Crystal & Symmetry & System & Method & Remark & Result & experiment \\
\hline
trigonal Cd₄S₂SeTe & P3m1 & gallium incorporated on the cadmium sublattice (Ga_Cd) (next to 1 S and 3 Se), 1/16 substitution & PBEsol & - & energy of substitution 0.6 eV & - \\
(112̄0)-oriented rhombohedral TiHfCN surface & R3m & film thickness 9.4 Å & PBEsol & - & work function Φ 3.4 eV & - \\
Ti3Co3GeSi2 & P-62m & - & PBEsol & - & ΔEf -0.8 eV per atom & - \\
monoclinic Zr₄PtPd₃Si₄ & Pm & vanadium incorporated on the zirconium sublattice (site 2 of 4), 1/8 substitution & PET-OMat-S (machine-learned potential) & - & energy of substitution 1.8 eV & - \\
(112̄0)-oriented trigonal InAlAs₂ surface & P3m1 & film thickness 8.3 Å & MS2 & - & conduction band minimum below the vacuum level 3.7 eV & - \\
orthorhombic AuP₂I & Pmma & - & PBEsol & - & average DOS within approximately ±0.4 eV of the Fermi level 0.507 states/eV per atom & - \\
orthorhombic nickel germanide & - & - & r²SCAN & - & average DOS within approximately ±0.4 eV of the Fermi level 0.308 states/eV per atom & - \\
(001)-oriented monoclinic Ni₃Al₄ surface & C2/m & film thickness 13.7 Å & RPBE & - & average DOS within approximately ±0.2 eV of the Fermi level 0.549 states/eV per atom & - \\
hexagonal gallium phosphide & - & - & LDA & - & atomic volume 20 Å^3/atom & GaP (F-43m): volume = 20.24 Å³/atom (diffraction) \\
(100)-oriented orthorhombic TaNbAsP surface & Imm2 & film thickness 5.0 Å & PBEsol & - & mean NN distance 2.474 Å; extent of the slab's atomic coordinates along the surface normal 3.697 Å; minimum nearest-neighbour distance 2.359 Å & - \\
(010)-oriented orthorhombic CoCuSi₂ surface & Pmc2₁ & film thickness 17.3 Å & PBE & - & E_surf 1.6 J/m2 & - \\
tetragonal LaTaO₄ (lanthanum tantalate) & I4̄m2 & (100) facet, film thickness 4.0 Å & PBE & - & E_surf 0.4 J/m2 & - \\
trigonal HfTi₃S₈ & P3̄m1 & - & PBE+D3(BJ) & - & atomic volume 19 Å^3/atom & - \\
hexagonal MgY₂Te₄ & P6̄m2 & neutral yttrium vacancy (V_Y), 28-atom supercell & PBEsol & doubtful: the moment doesn't fit the electron count, so bands are partly filled on this k-mesh & net spin magnetic moment per cell 1.255 μ_B; maximum atom-resolved spin moment 0.568 μ_B & - \\
HfZr2S6 & P-3m1 & (11-20) surface, 7.0 Å film & r²SCAN & - & valence band maximum below the vacuum level 6.1 eV & - \\
B1 sodium bromide & - & neutral bromine vacancy (V_Br), 32-atom supercell & PBEsol & - & net spin magnetic moment per cell 0.998 μ_B; maximum atom-resolved spin moment 0.011 μ_B & - \\
orthorhombic SnO (tin monoxide) & Pmn2₁ & ultrathin sheet, 3 monolayers & PBE+D3 & - & valence band maximum below the vacuum level 4.8 eV & SnO (P4/nmm): ionisation energy = 4.65 eV (film, p-type, measured in air, photoelectron spectroscopy in air) \\
CsMn2P2 & I4/mmm & - & PBEsol & doubtful: the run may have ended in a false, metastable or unconverged electronic or spin state & lattice parameter along the a axis 3.749 Å; cell parameter along the c axis 14.48 Å & a = 4.098, c = 14.215 Å (diffraction) \\
trigonal FeCoNi & P3m1 & neutral iron vacancy (V_Fe), +1.5% biaxial strain in the (0001) plane, 27-atom supercell & PBE & - & average DOS within approximately ±0.4 eV of the Fermi level 1.218 states/eV per atom; electron spin polarization in an energy window around EF -66.43 %; net spin magnetic moment per cell 42.15 μ_B; maximum atom-resolved spin moment 2.655 μ_B & - \\
NaY2ScS4 & C2/m & (010) surface, 5.8 Å film & PBE & - & work function Φ 2.7 eV & - \\
PtTe2 & P-3m1 & - & PET-OMat-S (machine-learned potential) & - & atomic volume 26 Å^3/atom & volume = 24.43 Å³/atom (diffraction) \\
(112̄0)-oriented rhombohedral K₂ClBr surface & R3̄m & film thickness 6.9 Å & PBE & - & calculated min. direct gap 3.772 eV & - \\
trigonal HfMoCN & P3m1 & - & MACE-MPA-0 (machine-learned potential) & without LO-TO splitting & highest phonon wavenumber at q = 0 (without LO–TO splitting) 534 cm^-1 & - \\
WSSe & - & ultrathin sheet & PBEsol & - & lattice parameter along the a axis 3.208 Å; out-of-plane distance between the outermost atoms 3.244 Å & - \\
LaSi2TaO8 & I-4m2 & - & PBE & - & elastic tensor component C33 429.1 GPa; elastic tensor component C44 54.62 GPa; isotropic Poisson ratio (VRH) 0.330; longitudinal acoustic velocity (polycrystalline average) 6.824 km/s; speed of sound (shear waves, polycrystal) 3.435 km/s; θD from the mean sound velocity 499.9 K & - \\
(110)-oriented monoclinic W₃Mo₄ surface & C2/m & film thickness 4.3 Å & optB88-vdW & - & work function Φ 4.6 eV & - \\
orthorhombic NaIO₂F₂ & Cmcm & lead incorporated on the sodium sublattice (Pb_Na), 1/4 substitution & LDA & doubtful: it includes the strain energy of another functional's geometry & energy of substitution 2.4 eV & - \\
2H-barium cobaltite & - & - & PBEsol & - & ΔEf -2.0 eV per atom & - \\
monoclinic Cd₂Zn₂Se₃Te & Cm & - & PBEsol & - & lattice parameter along the a axis 15.51 Å; b lattice parameter 4.194 Å; cell parameter along the c axis 7.315 Å; density 5.645 g/cm³; mean NN distance 2.531 Å; lattice angle β of the conventional cell 117.1 degrees & - \\
LaCuSi & P63/mmc & Ge substituting for Si, 1 in 8 & PBEsol & - & lattice parameter along the a axis 4.209 Å; cell parameter along the c axis 8.129 Å; ⟨d⟩ from the doped site to its 3 NNs 2.475 Å; lattice volume change on a per-atom basis 0.312 % & - \\
(112̄0)-oriented trigonal AgCuZn₃ surface & P3m1 & film thickness 6.4 Å & LDA & doubtful & average DOS within approximately ±0.2 eV of the Fermi level 0.449 states/eV per atom & - \\
orthorhombic IrNiSi₂ & Pmn2₁ & - & PET-OMat-S (machine-learned potential) & without LO-TO splitting & highest phonon wavenumber at q = 0 (without LO–TO splitting) 456 cm^-1 & - \\